First-principles data

Within PET-OMat-S (machine-learned potential), ordered Mg₀.₅Zn₀.₅O in Cm is found to have a mean atomic volume of 12.3 Å³/atom.
Within PET-OMAD-S (machine-learned potential), Ga2Al3BAs6 in P3m1 is found to have a mean atomic volume of 21.3 Å³/atom.
Al₄PAs₂Sb in Pm (under uniaxial strain of +2.4% in the [001] direction, other dimensions fixed) was studied in DFT (PBEsol), where its mean NN distance equals 2.469 Å, its shortest As nearest-neighbour distance equals 2.470 Å and its longest As–X distance (X = first-shell neighbor) equals 2.525 Å.
NbMoS₂Se₂ in P3m1 (fixed TiMoS₂Se₂ cell) was studied in PBE+D3(BJ), where its mean NN distance equals 2.474 Å and its average nearest-neighbor distance at the 6-coordinate Nb site equals 2.513 Å.
Within PBE+D3(BJ), ordered AlSe₀.₅S₀.₅ in P6̄m2 ((0001) in-plane biaxial strain of +1.6%) is found to have a cell length a of 3.694 Å, a cell length c of 15.89 Å, a mass per unit volume of 2.917 g/cc, a mean NN distance of 2.398 Å, a shortest Al nearest-neighbour distance of 2.354 Å and a longest Al–X distance (X = first-shell neighbor) of 2.568 Å.
Within DFT (PBE), YTaO₄ in P2₁ is found to have a ΔHf of -3.23 eV atom⁻¹. Experiment gives YTaO4 (M' monoclinic, P2/c) a formation enthalpy of -2067 kJ/mol (powder, 298 K, oxide melt solution calorimetry with literature oxide enthalpies).
Na₃Ba₃BiP₂ in P6̄ (shear strain of +5.4% between the [0001] and [112̄0] directions) was studied in GLLB-SC, where its calculated minimum direct band gap equals 1.641 eV.
ordered Mg₀.₅Hg₀.₅S in R3m was studied in DFT (PBE) (remark: without LO-TO splitting), where its ω_max(Γ) equals 316 1/cm.
LuGaPAs in Pmm2 ((010) in-plane biaxial strain of -1.6%) was studied in PET-OMat-S (machine-learned potential) (remark: without LO-TO splitting), where its ω_max(Γ) equals 301 1/cm.
InGaAl2As3Sb in P21 (at 4.5 GPa) was studied in HSE06 hybrid DFT, where its calculated minimum direct band gap equals 1.596 eV.
SnSi5Ge6 in P3m1 (-3% biaxial strain in the (0001) plane) was studied in HSE06 hybrid DFT, where its calculated band gap equals 0.00 eV.
TiSn2S3Se3 in P3m1 (+0.8% biaxial strain in the (0001) plane) was studied in PBE+D3(BJ), where its mean atomic volume equals 22.8 Å³/atom.
Within PBE+U, Na₆TiCrO₇ in Pc is found to have a maximum site-projected spin moment of 1.940 Bohr magnetons.
LaNbCoAu in Amm2 was studied in PET-OMat-S (machine-learned potential), where its mean atomic volume equals 21.2 Å³/atom.
Within PBE+U, SrVOF4 in Fdd2 is found to have a ΔHf of -3.44 eV atom⁻¹.
Within r2SCAN meta-GGA, a sheet of MoTe2 (+1.2% biaxial strain in its plane) is found to have an energy relative to the unstrained structure of 3.382 meV per atom and an average in-plane stress (tensile positive) of 1.252 N/m.
ordered CoGe₀.₅Si₀.₅ in P2₁ (uniaxially strained by -0.5% along [010]) was studied in DFT (PBE), where its calculated band gap equals 0.00 eV.
Within DFT (PBEsol), Ta₂MoCo₉ in R3m is found to have a ΔHf of -0.22 eV atom⁻¹.
Within DFT (PBE), Pb₂ZrSnO₆ in Fmm2 is found to have a mass per unit volume of 8.222 g/cc and a mean NN distance of 2.161 Å.
Within DFT-LDA, ZnSnO₂ in P4mm (remark: doubtful: the cell is unstable against strain in DFT) is found to have a C11 of 109.7 GPa, a C12 of 102.7 GPa, a C13 of 16.04 GPa, a C33 of 24.47 GPa and a C44 of -5.60 GPa.
Within PBEsol+D3(BJ), Hg₃S₂Te in C2 (ordered, space group C2, 27% unlike pairs) is found to have a calculated band gap of 0.63 eV.
Within DFT (PBEsol), TaWMo4P6 in Pmm2 is found to have a near-Fermi-level density of states (DOS, window half-width ≈ 0.4 eV) of 0.402 states/eV per atom.
zinc-blende Si₀.₅Sn₀.₅ was studied in DFT (PBEsol), where its mass per unit volume equals 4.522 g/cc, its mean NN distance equals 2.597 Å, its cell length a equals 5.996 Å and its closest interatomic contact involving tin equals 2.597 Å.
Na2Bi2Te3Se in Imm2 was studied in MACE-MPA-0 (machine-learned potential), where its mean atomic volume equals 31.7 Å³/atom.
Within DFT (PBE), a 2D slab of ordered In₀.₅Ga₀.₅Se (remark: doubtful) is found to have an IP of 5.99 eV.
ZnF₂ in Fm3̄m was studied in DFT (PBE) (remark: doubtful: the cell is unstable against strain in DFT), where its C11 equals 248.2 GPa, its C12 equals 51.74 GPa and its C44 equals -5.04 GPa.
Within PBEsol+D3(BJ), Ga₅AlP₆ in C222 ((001) in-plane biaxial strain of -1.2%) is found to have a mean atomic volume of 19.9 Å³/atom.
Si₅C₇ in Cm ((010) in-plane biaxial strain of -0.5%) was studied in DFT (PBEsol), where its near-Fermi-level density of states (DOS, window half-width ≈ 0.4 eV) equals 0.094 states/eV per atom, its energy relative to the unstrained structure equals 0.698 meV per atom and its direction-averaged in-plane stress σip (positive for tension) equals -2.244 GPa.
Within PET-OMAD-S (machine-learned potential), ordered PtGe₀.₅Si₀.₅ in Pmma ((001) in-plane biaxial strain of +2%) is found to have an energy relative to the unstrained structure of 9.788 meV per atom and a direction-averaged in-plane stress σip (positive for tension) of 5.044 GPa.
TaMoN₂Cl₂ in P6̄m2 was studied in DFT (PBE), where its near-Fermi-level density of states (DOS, window half-width ≈ 0.2 eV) equals 0.684 states/eV per atom.
W3ReO12 in Amm2 was studied in DFT (PBE) (remark: doubtful: it includes the strain energy of another functional's geometry), where its ΔHf equals -2.01 eV atom⁻¹.
Within PBE+U, Eu₂Co₁₂P₇ in P6̄ is found to have a cell length a of 9.104 Å and a cell length c of 3.593 Å.